Computed values

compound, space group, system, method, remark, result, experiment
ordered ZnSe₀.₂₅Te₀.₇₅, Pm, -, DFT-LDA, -, lowest ω_opt(Γ) (< 0 if imaginary) 36.86 cm⁻¹, -
Ru3Rh2Al5, P4/mmm, -1% biaxial strain in the (100) plane, DFT (PBEsol), -, cell volume per atom 13.0 Å^3/atom, -
zinc-blende GaAs, F-43m, -, MACE-MPA-0 (machine-learned potential), -, cell volume per atom 23.6 Å^3/atom, volume 22.59 Å³/atom (diffraction)
wurtzite ZnO, P63mc, -, DFT (PBEsol), -, lattice parameter along the a axis 3.238 Å; c-axis lattice parameter 5.225 Å; mass density 5.698 g/cm³; mean nearest-neighbor separation 1.973 Å; shortest O–X distance (X in the first shell) 1.973 Å; longest O bond length in the first coordination shell 1.980 Å, "a = 3.25, c = 5.206 Å (wurtzite, powder, biosynthesised at pH 12, crystallite size about 15 nm, X-ray diffraction), density 5.6 g/cm³ (pigment)"
chalcopyrite AgAlTe₂, -, "+2.25% biaxial strain parallel to (001), zero out-of-plane strain", DFT (PBE), -, electron effective mass m* 0.10 mₑ, -
rutile MgF₂, P4₂/mnm, +1.5% isotropic strain within the (001) plane, DFT-LDA, -, cell volume per atom 10.6 Å^3/atom, unstrained MgF2 (P42/mnm): volume 10.73 Å³/atom (diffraction)
Bi1 Ge1 Sb1 Se4, I4̄m2, under an applied pressure of 1.5 GPa, DFT-LDA, -, cell volume per atom 25.2 Å^3/atom, -
F3 Fe2 O1, Cmcm, "+1% biaxial strain parallel to (001), zero out-of-plane strain", DFT (PBE), not the ground state, largest atomic spin magnetic moment 3.949 Bohr magnetons; strain energy per atom 1.178 meV per atom; average in-plane stress (tensile positive) 2.130 GPa, -
Li8HfO6, R-3, +2.4% biaxial strain in the (0001) plane, DFT (PBEsol), -, cell volume per atom 9.0 Å^3/atom, -
C3 Nb4 V2, P3̄m1, -, PET-OMat-S (machine-learned potential), -, compression modulus 208 GPa, -
Ag1 C1 Cd2 Cl1, P4/mmm, strained +2.25% in shear between [100] and [001], PBEsol+D3(BJ), -, "calculated direct gap Eg,dir 0.753 eV", -
Pd1 Th1, Pnma, +1% isotropic strain within the (001) plane, SevenNet-0 (machine-learned potential), -, cell volume per atom 24.7 Å^3/atom, unstrained Pd1 Th1 (Pnma): volume 24.25 Å³/atom (diffraction)
hexagonal perovskite RbNiCl₃, -, -2.25% isotropic strain within the (0001) plane, DFT (PBE), -, lowest ω_opt(Γ) (< 0 if imaginary) 35.58 cm⁻¹, -
Al1 As1 Ga1 N1, Cm, "58% unlike-species pairs, Cm ordering", DFT (PBE), doubtful: it includes the strain energy of another functional's geometry, energy relative to the Pm ordering -0.849 meV per atom, -
ordered Sn₀.₂₅Ge₀.₅Si₀.₂₅O₂, Imm2, under an applied pressure of 4 GPa, DFT-LDA, -, "calculated direct gap Eg,dir 2.187 eV", -
Cu2 Fe1 Se4 Sn1, I4̄2m, "-1.5% [110] uniaxial strain, lateral dimensions fixed", DFT (PBEsol), -, N(E) within ~0.2 eV of EF 0.454 states/eV per atom; electron spin polarization in an energy window around EF -44.14 %; largest atomic spin magnetic moment 2.945 Bohr magnetons; strain energy per atom 1.688 meV per atom; uniaxial tensile stress (negative in compression) -1.523 GPa, -
ordered Ge₀.₅Si₀.₅O₂, P2₁/c, -, r2SCAN meta-GGA, -, electron effective mass m* 0.38 mₑ, -
Co12 Nb1 Ta2 W1, I4/mmm, -, PET-OMAD-S (machine-learned potential), -, cell volume per atom 11.4 Å^3/atom, -
Mg2ZnO3, C2/m, -1.5% biaxial strain in the (001) plane, rigid-ion Morse (force field), -, cell volume per atom 9.2 Å^3/atom, -
GeCr2O4, Fd-3m, -, r2SCAN meta-GGA, not the ground state; doubtful: it includes the strain energy of another functional's geometry, formation enthalpy -1.90 eV per atom, -
ordered Hg₀.₅Zn₀.₅S₀.₂₅Se₀.₇₅, Pm, -, r2SCAN meta-GGA, -, formation enthalpy -0.52 eV per atom, -
Fe1 S8 V4, F4̄3m, -, DFT (PBEsol), -, formation enthalpy -0.88 eV per atom, -
B3 Ga1 N2 Sb2, Pmm2, -, rVV10, -, formation enthalpy 0.49 eV per atom, -
B2 Ca1 Li4 O6, Pnnm, +1.5% isotropic strain within the (100) plane, PET-MAD-S 1.6 (machine-learned potential), -, cell volume per atom 10.0 Å^3/atom, -